First-principles data

formula, symmetry, system, theory, remark, calculated bandgap energy [eV], experiment
CuH₃Sr, #36, at 10 GPa, HISS, -, 2.83, -
BaSSe₂, #113, -3% uniaxial strain along [100], HISS, -, 2.22, -
AlMoNb₂, #131, -, HSEsol, -, 0.00, -
AsB₆P₂Sb₃, #156, "-2.4% biaxial strain in the (10-10) plane, other dimensions held", DFT-PBEsol, -, 0.00, -
CrB-type BV, -, +1.2% biaxial strain in the (100) plane, DFT (LDA), -, 0.00, "unstrained BV (Cmcm): band gap = 0 eV (metallic, no gap)"
ClHIn, #139, at 4 GPa, GLLB-SC, -, 3.82, -
VSTe, P3m1, -, rVV10, -, 0.00, -
AlBN₂, #115, -, DFT-HSE06, -, 3.86, -
BrCaI₂K, #1, -, evGW0@r²SCAN, -, 6.62, -
Cl₄Cs₂O₂Ru, #139, -, evGW@r²SCAN, -, 5.23, -
InSbSe₃, #36, +3% uniaxial strain along [100], PBEsol+D3(BJ), doubtful: the gap is so narrow that the bands may be crossed or inverted, 0.06, "unstrained InSbSe3 (α, orthorhombic): band gap = 1.1 eV"
GaRhRuZr, #216, +1.12% shear strain between [110] and [001], HSEsol, -, 0.00, -
β-O₃Te, -, -, GLLB-SC, -, 3.09, "optical gap = 3.1 eV (at an unstated temperature, by diffuse reflectance)"
SiY₃, #221, -, DFT-HSE06, -, 0.00, -
FOPr, #129, -, DFT-HSE06, doubtful, 2.77, -
PdCd, Pm-3m, on the lattice of PdIn, HSEsol, -, 0.00, -